Calculated properties

crystal, space group, case, functional, computed band-gap energy [eV], experiment
alpha-beryllium monoxide, -, +1.8% shear strain between [11-20] and [0001], DD-RSH-CAM, 11.67, "unstrained BeO (wurtzite, P63mc): band gap 10.6 eV"
Li2BeSiSe4, I-4, -, SCAN0, 4.48, -
wurtzite beryllium selenide, -, +3% biaxial strain in the (11-20) plane, DD-r2SCANH, 4.47, unstrained BeSe (F-43m): band gap 4.0 eV
mercury(II) selenide, "Pnma, #62", -, r2SCAN+D3(BJ), 0.42, HgSe (F-43m): band gap 0.0 eV (zero-gap material)
lucabindiite (KAs4O6Cl), -, -, HSE06 hybrid DFT, 4.69, -
hexagonal GaTe, P63/mmc, -, LDA (VWN), 0.36, "GaTe (P63/mmc): smallest direct gap 1.45 eV (film, optical transmission)"
B1 C1 Hf2, "I41/amd, #141", on the lattice of Hf2CN, DFT (PBEsol), 0.00, -
Ca1 Lu3, "P-6m2, #187", -, HSE12s, 0.00, -
TiTaMo4, Cmmm, -, HSE06 hybrid DFT, 0.00, -
ordered CdS0.25Te0.75, "Cm, #8", -, HSE06 hybrid DFT, 1.25, -
BaS2, Immm, +3.6% biaxial strain in the (010) plane, DD-PBE0, 2.54, "BaS2 (C2/c): band gap 2.72 eV (nanostructure, diffuse reflectance)"
TiZr2, I4/mmm, on the lattice of HfZr2, r2SCAN+SOC, 0.00, -